DFT results

- CdSSeZn (P3m1, trigonal), (11-20)-plane biaxial strain: +3%: DFT (PBE) calculated smallest valence-to-conduction band gap at the same k-point 0.361 eV; vs experimental value: Cd0.5Zn0.5S0.5Se0.5 (wurtzite, P63mc): band gap 2.45 eV (film, 300 K, optical transmission)